With r²SCAN, we obtain for Sc4Mn (I4/m) (no spin) a volume of 21 Å^3/atom. Calculations on HfCrSn2 (No. 71) with r²SCAN yield a volume of 20 Å^3/atom. Calculations on Sr5As2S2 (No. 12) with r²SCAN yield a volume of 34 Å^3/atom. With optB86b-vdW, we obtain for Zn2PdBr6 (C2/m) a volume of 30 Å^3/atom. With r2SCAN+U, we obtain for Cr2UO6 (No. 136) a volume of 11 Å^3/atom. In experiments on Cr2UO6 (P-31m), the volume is 11.07 Å³/atom (diffraction). Calculations on Ti2Ga2N (No. 164) with r²SCAN yield a volume of 14 Å^3/atom. Calculations on EuPtTiTe5 (Cm) with r²SCAN yield a volume of 32 Å^3/atom. With r2SCAN+U+rVV10, we obtain for CrMoF7 (No. 20) a volume of 12 Å^3/atom. With r2SCAN+U, we obtain for CuB2O4 (P42/mnm) a volume of 8 Å^3/atom. As measured, CuB2O4 (I-42d) has a volume of 8.90 Å³/atom (diffraction). With r2SCAN+rVV10, we obtain for Sb2PoTe2 (R-3m) a volume of 34 Å^3/atom. With r2SCAN+rVV10, we obtain for CuAu5Se3 (No. 11) a volume of 23 Å^3/atom. With r2SCAN+U, we obtain for NiSc2O5 (No. 63) a volume of 12 Å^3/atom. With r²SCAN, we obtain for In6B (No. 12) a volume of 24 Å^3/atom. Calculations on Mo19O49 (P1) with r2SCAN+U yield a volume of 18 Å^3/atom. Calculations on CrVF8 (No. 63) with r2SCAN+U+rVV10 yield a volume of 13 Å^3/atom. Calculations on Cs6MgGe6Si2 (Fmm2) with HSE yield a volume of 38 Å^3/atom. Calculations on Sc2GaTiO5 (No. 8) with r2SCAN+U yield a volume of 13 Å^3/atom. With r²SCAN, we obtain for Ti3BO (No. 63) a volume of 11 Å^3/atom. With r²SCAN, we obtain for RbCuMnSe2 (I-4m2) a volume of 24 Å^3/atom. Calculations on Bi2AlO5 (Pmc21) with r2SCAN+rVV10 yield a volume of 13 Å^3/atom. Calculations on SnWSe5 (P3) with r2SCAN+rVV10 yield a volume of 24 Å^3/atom. With r²SCAN, we obtain for Zr3O (No. 52) a volume of 18 Å^3/atom. Experimentally, Zr3O (R-3c) has a volume of 17.83 Å³/atom (diffraction). Calculations on NiTiTe4 (No. 164) with r2SCAN+rVV10 yield a volume of 25 Å^3/atom. With r2SCAN+rVV10, we obtain for Bi2SbSe5 (No. 10) a volume of 29 Å^3/atom.